Calculated properties

At the r2SCAN+rVV10 level, C$_{4}$H$_{6}$Cl$_{2}$CuN$_{2}$O$_{2}$ in #7 shows a shear modulus μ of 9.0 GPa, a Young's modulus of 23.5 GPa, a negative ratio of transverse to axial strain of 0.30, a density of 2.30 g/cm3, a hydrostatic bulk modulus of 18.1 GPa and a universal anisotropic index of 1.1.

According to r2SCAN+rVV10, Tl$_{5}$OCl$_{2}$F in #36 has an energy above the convex hull of 64 meV/atom, an atomisation energy per atom of 3.14 eV per atom, a density of 8.09 g/cm3 and a ΔE$_{f}$ with SOC of -1.041 eV per atom.

According to r2SCAN+rVV10, Y$_{5}$Co$_{2}$Te$_{2}$ (yttrium cobalt telluride) in #63 has a d ln M/d ln V of 0.82 and a hydrostatic bulk modulus of 65.9 GPa.

At the DFT (r2SCAN) level, LaKP$_{2}$S$_{6}$ in #14 shows an elastic stiffness C46 of -5.7 GPa.

At the DFT (r2SCAN) level, TlNaP$_{2}$O$_{7}$ in #2 shows a conduction-band density-of-states effective mass of 0.63 mₑ, an effective conduction band density of states (300 K) of 1.3e+19 per cm³, an energy difference between the first and second conduction bands of 1.25 eV, a hole effective mass of 6.8 mₑ, a hole density-of-states effective mass of 5.9 mₑ and a N$_{v}$ at 300 K of 3.6e+20 per cm³.

At the r2SCAN+rVV10 level, Rb$_{3}$LaPu$_{2}$S$_{6}$ (rubidium lanthanum plutonium sulfide) in #12 shows a m$_{e}$* of 12.00 mₑ.

According to r2SCAN+U, LiNbO3-type ScFeO$_{3}$ has a largest local spin moment inside an integration sphere of 3.91 μ_B, a splitting between spin-up and spin-down bands averaged over the top 1 eV of filled states of 0.028 eV, a mean spin-splitting energy over the first 1 eV of the unoccupied bands of 0.014 eV and an energy change from the most favourable altermagnetic order to the most favourable competing order of 53 meV per magnetic atom. Measurements on it find an ordered moment of 3.71 μB (for Fe, roughly, at 5 K).

According to hybrid DFT (HSE06), Mg$_{2}$In$_{3}$TiS$_{8}$ (magnesium indium titanium sulfide) in #166 has a calculated smallest direct gap of 2.02 eV.

According to DFT (r2SCAN), HfRh$_{4}$Al$_{3}$ intermetallic in #166 has an average net Bader charge per Hf atom of 1.72 e, an average net Bader charge per Rh atom of -1.86 e and an average net Bader charge per Al atom of 1.90 e.

At the DFT (r2SCAN) level, Sc$_{3}$Pd$_{5}$Ag intermetallic in #193 shows an average net Bader charge per Sc atom of 1.66 e, an average net Bader charge per Pd atom of -0.93 e and an average net Bader charge per Ag atom of -0.31 e.

At the DFT (r2SCAN) level, SrIrPd$_{2}$Ga$_{4}$ intermetallic in #166 shows a D(E$_{F}$) of 0.46 per eV per atom.

According to r2SCAN+rVV10, CsScNpSe$_{5}$ (cesium scandium neptunium selenide) in #63 has an effective mass of holes in the a direction of 0.20 mₑ, a hole mass parallel to the c-axis of 0.67 mₑ and a b-axis hole effective mass of 7.9 mₑ.

According to DFT (r2SCAN), PuSe$_{2}$ (plutonium selenide) in #129 has a plasma energy of 4.33 eV, a root-mean-square Fermi velocity of 4.82 ×10⁵ m/s, a ρ$_{0λ}$ product of 21.8 ×10⁻¹⁶ Ω m², an ω$_{p}$,min of 0.44 eV, a maximum plasma frequency of 5.29 eV and a ρλ product along the best axis of 14.8 ×10⁻¹⁶ Ω m².

According to r2SCAN+U+rVV10, InCrSn$_{2}$Cl$_{8}$ (indium chromium tin chloride) in #2 has an average net Bader charge per In atom of 0.84 e, an average net Bader charge per Cr atom of 1.65 e, an average net Bader charge per Sn atom of 1.35 e and an average net Bader charge per Cl atom of -0.65 e.

At the DFT (r2SCAN) level, Mg8Zn in I4/mmm shows a n(Zn 3d) per atom summed over filled states of 10 and an occupied Zn 3d band center relative to the Fermi level of -7.36 eV.

According to r2SCAN+rVV10, K3Bi3US8 in R-3m, No. 166 has a V$_{zz}$(K) of -1.50 ×10²¹ V/m², an electric field gradient asymmetry η at the potassium nucleus of 0.21, a K quadrupolar coupling constant C$_{Q}$ (absolute value) of 2.19 MHz, a position of the highest-frequency peak in the potassium NQR spectrum of 1.10 MHz, a V$_{zz}$(Bi) of 6.22 ×10²¹ V/m² and an electric field gradient asymmetry η at the bismuth nucleus of 0.93.

According to DFT (r2SCAN), YbCo2Al8 in Pbam has a 400–700 nm absorption cross section per volume of a sphere in water in the small-particle limit of 11 μm²/μm³ and a 700–1350 nm absorption cross section per volume of a sphere in water in the small-particle limit of 4.2 μm²/μm³.

At the DFT (r2SCAN) level, CaIrGa3Al in Pmma shows a plasma energy of 3.87 eV, a root-mean-square Fermi velocity of 6.99 ×10⁵ m/s, a ρ$_{0λ}$ product of 24.2 ×10⁻¹⁶ Ω m², an ω$_{p}$,min of 3.38 eV, a maximum plasma frequency of 4.60 eV and a ρλ product along the best axis of 18.1 ×10⁻¹⁶ Ω m².

According to r2SCAN+U, CrHfVO$_{6}$ (chromium hafnium vanadium oxide) in #102 has a magnitude of m$_{s}$(Cr) with SOC of 2.34 μ_B, a magnitude of m$_{s}$(V) with SOC of 0.19 μ_B and a spin contribution to the total magnetic moment with SOC of 3.00 μB per formula unit.

At the DFT (r2SCAN) level, TiN (titanium nitride) in #160 shows a worst-axis ρ$_{0λ}$ of 54.9 ×10⁻¹⁶ Ω m².

At the DFT (r2SCAN) level, Pd$_{2}$Ag$_{5}$Au$_{4}$ intermetallic in #10 shows a density of states at the Fermi energy including spin-orbit interaction of 0.30 per eV per atom.

At the r2SCAN+rVV10 level, InCrTe$_{4}$ (indium chromium telluride) in #12 shows a Cr quadrupolar coupling constant C$_{Q}$ (absolute value) of 4.31 MHz and a position of the highest-frequency peak in the chromium NQR spectrum of 2.16 MHz.

According to DFT (r2SCAN), ZrKFr$_{2}$OF$_{5}$ in #107 has an O quadrupolar coupling constant C$_{Q}$ (absolute value) of 2.77 MHz and a position of the highest-frequency peak in the oxygen NQR spectrum of 0.832 MHz.

According to DFT (r2SCAN), LaMgGa in Pnma has a worst-axis ρ$_{0λ}$ of 83.1 ×10⁻¹⁶ Ω m².